{"formula": "MoW3Se4Te4", "sg": "#8", "xc": "HSE06@PBE", "calculated band gap [eV]": 1.05}
{"formula": "Al2Ni9Pd", "sg": "#123", "case": "under biaxial strain of -3% in the (001) plane, other dimensions fixed", "xc": "WC", "calculated band gap [eV]": 0.00}
{"formula": "4H-SiC", "sg": "P63mc", "xc": "GW (G0W0@PBE)", "calculated band gap [eV]": 3.12, "experimental value": "band gap = 3.3 eV (4H, indirect)"}
{"formula": "NiPS3 (nickel thiophosphate)", "sg": "#12", "case": "uniaxial [100] strain of +0.5%", "xc": "DFT-LDA", "remark": "doubtful: the gap is so narrow that the bands may be crossed or inverted", "calculated band gap [eV]": 0.09, "experimental value": "unstrained NiPS3 (monoclinic layered, C2/m): band gap = 1.8 eV (single crystal, spectroscopic ellipsometry)"}
{"formula": "Al5CuNiPt2", "sg": "#156", "xc": "DFT (PBE)", "calculated band gap [eV]": 0.00}
{"formula": "In2PAs", "sg": "#160", "xc": "DFT (PBE)", "calculated band gap [eV]": 0.00}
{"formula": "MoTi2Al6", "sg": "C222", "xc": "DFT (PBEsol)", "calculated band gap [eV]": 0.00}
{"formula": "Hg5S4Te", "sg": "#119", "xc": "DFT (PBEsol)", "calculated band gap [eV]": 0.00}
{"formula": "C14 TiZn2", "sg": "P63/mmc", "case": "-3% biaxial strain in the (0001) plane", "xc": "optB86b-vdW", "calculated band gap [eV]": 0.00}
{"formula": "VTi3O8", "sg": "#71", "xc": "DFT (PBEsol)", "calculated band gap [eV]": 0.00}
{"formula": "Ni2Co4Fe3Si3", "sg": "#164", "xc": "AM05", "calculated band gap [eV]": 0.00}
{"formula": "V3TaO8", "sg": "#47", "case": "at the lattice parameters of TaNb3O8", "xc": "DFT-LDA", "calculated band gap [eV]": 0.00}
{"formula": "cubic double perovskite barium zinc tungstate", "xc": "HSE06@PBE", "calculated band gap [eV]": 4.83}
{"formula": "Ti2PbSrO6", "sg": "#123", "xc": "hybrid DFT (HSE06)", "calculated band gap [eV]": 3.24, "experimental value": "Pb0.5Sr0.5TiO3 (alloy): optical gap = 3.55 eV (film)"}
{"formula": "Ti2N2ClBr", "sg": "Pmm2", "case": "+0.75% biaxial strain in the (001) plane", "xc": "hybrid DFT (HSE06)", "calculated band gap [eV]": 1.50}
{"formula": "AlCuAu2", "sg": "#187", "case": "under an applied pressure of 4 GPa", "xc": "DFT (r2SCAN)", "calculated band gap [eV]": 0.00}
{"formula": "CdCuAsBr", "case": "2D sheet", "xc": "DFT (PBEsol)", "calculated band gap [eV]": 0.00}
{"formula": "Mo2SeTe3", "sg": "#156", "xc": "optB88-vdW", "calculated band gap [eV]": 0.49}
{"formula": "Hg4S3Se", "sg": "#156", "xc": "SCAN", "calculated band gap [eV]": 0.00}
{"formula": "AlGaAs2", "sg": "#156", "case": "P3m1 ordered phase, 33% dissimilar pairs", "xc": "DFT (PBE)", "calculated band gap [eV]": 0.68}
{"formula": "AlCu2Ni", "sg": "#166", "case": "uniaxial [0001] strain of +1.5%", "xc": "DFT-LDA", "calculated band gap [eV]": 0.00}
{"formula": "Ga4TeSe3", "sg": "#156", "case": "under biaxial strain of +1% in the (0001) plane", "xc": "GW (G0W0@PBE)", "calculated band gap [eV]": 0.87}
{"formula": "Al2SrGeO6", "sg": "#123", "case": "under an applied pressure of 2 GPa", "xc": "hybrid DFT (HSE06)", "calculated band gap [eV]": 0.00}
{"formula": "NaNiO2 (sodium nickelate)", "sg": "#2", "xc": "DFT (PBEsol)", "calculated band gap [eV]": 0.00}
{"formula": "cubic BAs", "sg": "F-43m", "xc": "GW (G0W0@PBE)", "calculated band gap [eV]": 1.87, "experimental value": "band gap = 1.8 eV (approximate value)"}
{"formula": "Ti3ZrO8", "sg": "#8", "case": "under biaxial strain of -2% in the (100) plane", "xc": "GFN1-xTB (tight binding)", "calculated band gap [eV]": 2.04}
{"formula": "HfZr3Cu2", "sg": "P2/m", "case": "+3% shear strain between [001] and [010]", "xc": "DFT (PBE)", "calculated band gap [eV]": 0.00}
{"formula": "VSi", "sg": "#38", "xc": "DFT (PBE)", "calculated band gap [eV]": 0.00}
{"formula": "TiSiO4 (titanium orthosilicate)", "sg": "#65", "xc": "GW (G0W0@PBE)", "calculated band gap [eV]": 2.87}
{"formula": "β-zirconium monosilicide", "case": "under biaxial strain of -0.75% in the (010) plane", "xc": "DFT-LDA", "calculated band gap [eV]": 0.00, "experimental value": "unstrained ZrSi (B27, Pnma): band gap = 0 eV (metallic, no gap)"}
{"formula": "Tl2MgAs2", "sg": "#166", "xc": "PBEsol+D3(BJ)", "calculated band gap [eV]": 0.00}
{"formula": "β-quartz germania", "sg": "#180", "xc": "DFT-LDA", "calculated band gap [eV]": 3.11, "experimental value": "GeO2 (rutile, P42/mnm): optical gap = 5.35 eV (direct-allowed transition)"}